DFT results

## CdLi₂GeS₃Se in Cm, No. 8
r²SCAN results
remark: without LO-TO splitting
highest-frequency Γ mode without LO–TO splitting: 384 cm^-1

## Sn₂AgNi₂Pd in Cmmm, No. 65
GGA-PBEsol results
mean density of states in a window of roughly ±0.2 eV centred on E_F: 0.503 states/eV per atom

## CuLi₂Sb in F-43m, No. 216
GGA-PBEsol results
Poisson's ratio (Voigt–Reuss–Hill average): 0.230
longitudinal wave velocity of the polycrystalline aggregate: 4.518 km/s
polycrystalline transverse sound velocity: 2.674 km/s
Debye temperature Θ_D from the average sound velocity: 355.3 K

## Fe6Co2NiSi3 in Imm2
HSE12 results
calculated E_g: 0.00 eV

## RhRbCs₂Cl₆ in Fm-3m, No. 225, sheared by +4.5% between the [110] and [001] axes
WC results
calculated E_g: 1.71 eV

## wurtzite cadmium selenide in P6₃mc, No. 186, +1% equibiaxial strain in (10-10)
GGA-PBEsol results
mean atomic volume: 28.4 A^3/atom
measured: unstrained CdSe (P63mc): volume 28.05 Å³/atom (diffraction)

## ZnCaBa in I4mm, No. 107
r²SCAN+SOC results
calculated E_g: 0.00 eV

## Cu₄KP₃ in R-3m, No. 166
GGA-PBEsol results
ΔE_f: -0.14 eV/atom

## Y₂TeH₄ in R-3m, No. 166
vdW-DF-cx results
mean atomic volume: 13.4 A^3/atom

## dolomite CaMgC2O6 in R-3, +1% uniaxial strain along [0001]
PET-OMAD-S (machine-learned potential) results
elastic strain energy: 0.275 meV atom⁻¹
tension-positive uniaxial stress: 0.807 GPa

## InSrBa₂C in P4/mmm, No. 123
GGA-PBEsol results
ΔE_f: 0.21 eV/atom

## YTeI in P4/nmm, No. 129
vdW-DF2 results
ΔE_f: -1.24 eV/atom

## V3CoIr2 in C2/m
HSE results
mean density of states in a window of roughly ±0.4 eV centred on E_F: 0.684 states/eV per atom
highest phonon frequency at q = 0 for the cell used in the calculation: 272.0 cm^-1

## ordered ZnS₀.₅Se₀.₅ in Cm, No. 8
HSE results
calculated E_g: 2.73 eV

## AlMg₂AgSe₄ in I-42m, No. 121
r²SCAN results
calculated E_g: 2.38 eV

## PbHgCu₂Se₄ in I-42m, No. 121
GGA-PBEsol results
calculated E_g: 0.00 eV